HISS gives wurtzite InAs (space group P63mc) a calculated widest gap near the Fermi level of 0.840 eV and a calculated gap between filled and empty levels of 0.840 eV. Measurements on InAs (wurtzite, P63mc) find a band gap of 0.44 eV (nanostructure, 300 K, polarized photocurrent spectroscopy). HSE06 gives Cu$_{2}$ZnSiSSe$_{3}$ (010) (space group Cm, monoclinic) (film thickness 15.4 Å) an electron affinity of 3.9 eV. HSE06 predicts that the (010) surface of Pt5In (space group Cmmm) (17.9 Å film) has a density of states within about 0.2 eV of the Fermi level of 0.661 states/eV per atom. r²SCAN predicts that ordered Mg$_{0.25}$Zn$_{0.75}$Se$_{0.75}$Te$_{0.25}$ (11$\bar{2}$0) (space group P3m1, trigonal) (film thickness 8.2 Å) has an electron affinity of 3.4 eV. r²SCAN predicts that Ca$_{2}$Pd$_{2}$Au$_{3}$ (001) (space group C2/m, monoclinic) (film thickness 12.8 Å) has a surface energy of 1.1 J/m². BLYP gives N incorporated on the O sublattice in ilmenite cadmium metastannate (1 out of 24) (remark: doubtful: it includes the strain energy of another functional's geometry) a substitution energy of 4.3 eV. r²SCAN gives LaCoGe$_{3}$ (space group I4mm, tetragonal) a density of states within about 0.2 eV of the Fermi level of 0.354 states/eV per atom. BEEF-vdW gives Sr$_{3}$BeN$_{2}$O (110) (space group P4/mmm, tetragonal) (film thickness 5.3 Å) an ionization energy of 2.9 eV. AM05 gives a neutral Te-on-Tl antisite defect (8-fold site) in AgTl$_{3}$Te$_{2}$ (space group P2$_{1}$/c, monoclinic) (calculated in a cell of 24 atoms) a calculated widest gap near the Fermi level of 0.448 eV and a calculated gap between filled and empty levels of 0.000 eV. HSE06 predicts that Sr$_{4}$Ag (101) (space group I4/m, tetragonal) (film thickness 11.2 Å) has a calculated band gap of 0.0 eV. PBEsol predicts that Nb$_{2}$Co (101) (space group I4/mcm, tetragonal) (film thickness 7.7 Å) has a density of states within about 0.2 eV of the Fermi level of 1.216 states/eV per atom. LDA gives Pd$_{8}$AgZn$_{2}$ (010) (space group Immm, orthorhombic) (film thickness 10.3 Å) a density of states within about 0.2 eV of the Fermi level of 1.117 states/eV per atom. HSE06 gives ordered Cd$_{0.2}$Zn$_{0.8}$S$_{0.6}$Te$_{0.4}$ (010) (space group Imm2, orthorhombic) (film thickness 8.1 Å) a calculated band gap of 1.8 eV. HSE06 gives CaNi$_{4}$Sn$_{2}$ (101) (space group I4/mcm, tetragonal) (film thickness 8.1 Å) a calculated band gap of 0.0 eV. r²SCAN predicts that BaMnAs$_{2}$O$_{8}$ (100) (space group C2/m, monoclinic) (film thickness 12.1 Å) (remark: not the ground state) has a mean distance to the nearest neighbour of 1.777 Å, a distance between the film's outermost nuclei of 11.66 Å and a shortest distance between two atoms of 1.667 Å. HSE06 gives N substituting for C (site 1 of 8) in NbSi3C4 (space group Pm) (1 in 16) (remark: doubtful: it includes the strain energy of another functional's geometry) a substitution energy of -1.5 eV.